Calculated properties

BEEF-vdW predicts that scandium aluminum nitride (ScAl<sub>2</sub>N<sub>3</sub>) (I-4m2, tetragonal) (-1% uniaxial deformation along [001]) has a calculated min. direct gap of 2.650 eV.
DFT-LDA gives YClBr<sub>2</sub> (C2/m, monoclinic) (ε<sub>biax</sub> = +0.75% in the (001) plane) a calculated min. direct gap of 3.660 eV.
HSE06 hybrid DFT predicts that TiCdLiNaO<sub>4</sub> (I-4, tetragonal) (ε<sub>biax</sub> = -1.5% in the (001) plane) has a calculated min. direct gap of 5.248 eV.
HSE06 hybrid DFT gives barium molybdenum oxide (Ba<sub>3</sub>MoO<sub>6</sub>) (C2/m, monoclinic) a calculated min. direct gap of 3.760 eV.
rVV10 gives F (C2/m) (at 4.5 GPa) a calculated min. direct gap of 1.577 eV.
HSE06 hybrid DFT predicts that Li<sub>2</sub>CsTeBr (I4mm, tetragonal) (at the lattice parameters of CsLi<sub>2</sub>TeCl) has a calculated min. direct gap of 3.633 eV.
AM05 predicts that magnesium zinc oxide (Mg<sub>2</sub>ZnO<sub>3</sub>) (Cmcm, orthorhombic) has a calculated min. direct gap of 3.449 eV.
B1WC gives LuSbO<sub>4</sub> (P2<sub>1</sub>/c, monoclinic) a calculated min. direct gap of 3.607 eV.
HSE06 hybrid DFT predicts that rubidium lithium iridium bromide (Rb<sub>2</sub>LiIrBr<sub>6</sub>) (P-3m1, trigonal) has a calculated min. direct gap of 3.067 eV.
r2SCAN0 predicts that Sr3Al2As4 (C2/m) has a calculated min. direct gap of 1.791 eV.
AM05 gives VInO<sub>4</sub>-V (ε<sub>biax</sub> = +3% in the (001) plane) a calculated min. direct gap of 1.633 eV.
DD-RSH-CAM gives barium niobium oxide (Ba<sub>2</sub>Nb<sub>2</sub>O<sub>7</sub>) (C2/m, monoclinic) (-1.5% uniaxial deformation along [010]) a calculated min. direct gap of 7.709 eV.
DD-r2SCANH predicts that AlB2N3 (Imm2) (at 20 GPa) has a calculated min. direct gap of 5.558 eV.
LAK predicts that Cs<sub>4</sub>BeBi<sub>2</sub> intermetallic (R-3m, rhombohedral) has a calculated min. direct gap of 0.835 eV.
In the lab, unstrained InGaO3 (β-Ga2O3 type, C2/m) shows a band gap of 3.3 eV (approximate). rVV10 gives indium gallium oxide (InGaO<sub>3</sub>) (Cmc2<sub>1</sub>, orthorhombic) (-1.5% uniaxial deformation along [100]) a calculated min. direct gap of 1.297 eV.
In experiments on Cu2InGaTe4 (alloy, I-42d), the band gap is 1.27 eV (film, optical absorption). HSE06 hybrid DFT gives Cu2InGaTe4 (I-4) (+2.25% biaxial strain in the (110) plane, other dimensions held) a calculated min. direct gap of 0.967 eV, an E<sub>strained</sub> − E<sub>unstrained</sub> of 10.12 meV/atom and a mean biaxial stress (tension positive) of 2.342 GPa.
When CdS (P63mc) is measured, the band gap is 2.42 eV (wurtzite, at Γ). vdW-DF3-opt2 predicts that wurtzite CdS has a calculated min. direct gap of 0.980 eV.
In the lab, MgZn3O4 (alloy, P63mc) shows a band gap of 3.83 eV (film, optical absorption). DFT-LDA gives MgZn3O4 (Cmmm) (-2.4% uniaxial strain along [100]) a calculated min. direct gap of 1.526 eV.
HSE06 hybrid DFT predicts that francium bismuth fluoride (FrBiF<sub>6</sub>) (R-3, rhombohedral) has a calculated min. direct gap of 5.681 eV and a hole effective mass m<sub>h</sub>* harmonically averaged over directions of 2.187 mₑ.
N12-SX predicts that titanium platinum nickel germanide (Ti<sub>2</sub>PtNiGe<sub>2</sub>) (P-4m2, tetragonal) has a calculated min. direct gap of 1.065 eV.
r2SCAN meta-GGA predicts that copper zinc scandium selenide (CuZnScSe<sub>3</sub>) (Cm, monoclinic) has a calculated min. direct gap of 1.449 eV.
DFT-LDA predicts that AlBAs<sub>2</sub> (R3m, rhombohedral) (under 10 GPa) has a calculated min. direct gap of 0.759 eV.
SCAN gives NaBTiO<sub>4</sub> (I-4, tetragonal) a calculated min. direct gap of 4.649 eV.
DD-PBE0 predicts that Mg<sub>2</sub>Cd<sub>2</sub>S<sub>3</sub>Se (Pmm2, orthorhombic) has a calculated min. direct gap of 3.172 eV.
HSE06+D3 predicts that GaCl<sub>2</sub>I (C2/m, monoclinic) (under 4.5 GPa) has a calculated min. direct gap of 4.206 eV.
r2SCAN meta-GGA predicts that cesium actinium telluride (CsAcTe<sub>2</sub>) (P6<sub>3</sub>/mmc, hexagonal) has a calculated min. direct gap of 2.577 eV.
DD-r2SCANH gives Ca2VAsO7 (Cm) a calculated min. direct gap of 7.097 eV.
HISS predicts that scandium zinc rhodium oxide (ScZnRhO<sub>4</sub>) (Imma, orthorhombic) (+1.5% (100) biaxial strain, out-of-plane dimension fixed) has a calculated min. direct gap of 3.660 eV.
BEEF-vdW gives hafnium sulfide (HfS<sub>2</sub>) (I4/m, tetragonal) a calculated min. direct gap of 1.436 eV.
evGW0@r2SCAN gives ScSbO4 (P21/c) a calculated min. direct gap of 4.675 eV.
DD-RSH-CAM predicts that GeS<sub>2</sub> (P4<sub>2</sub>/nmc, tetragonal) (+2.4% [100]/[001] shear strain) has a calculated min. direct gap of 2.937 eV.
HSE06 hybrid DFT gives GaAl3P2As2 (Amm2) (at 4 GPa) a calculated min. direct gap of 2.089 eV.